## Ti3SnC (Pm-3m)
LDA results
remark: without LO-TO splitting
ω_max(Γ): 657 cm⁻¹

## ordered Rb0.5K1.5S (P-4m2), on the lattice of CsK3S2
HSE06 results
remark: without LO-TO splitting
ω_max(Γ): 177 cm⁻¹

## ScIn2GaN4 (C2/m)
PBEsol results
remark: without LO-TO splitting
ω_max(Γ): 596 cm⁻¹

## BaBeGeO4 (Cm), on the lattice of BaBeSiO4
r2SCAN results
remark: without LO-TO splitting
ω_max(Γ): 941 cm⁻¹

## V2Ni (Fmmm)
PBEsol results
remark: without LO-TO splitting
ω_max(Γ): 293 cm⁻¹

## bismuth oxytelluride (I4/mmm)
HSE03 results
remark: without LO-TO splitting
ω_max(Γ): 397 cm⁻¹

## PdAg5 (Cmmm), +0.8% biaxial strain in the (100) plane
EAM (force field) results
remark: without LO-TO splitting
ω_max(Γ): 179 cm⁻¹

## 2H-tungsten diselenide, +4.5% shear strain between [1-100] and [11-20]
r2SCAN+D3(BJ) results
remark: without LO-TO splitting
ω_max(Γ): 311 cm⁻¹
experiment: unstrained WSe2 (P63/mmc): highest zone-centre phonon 310 cm⁻¹ (resonant Raman scattering)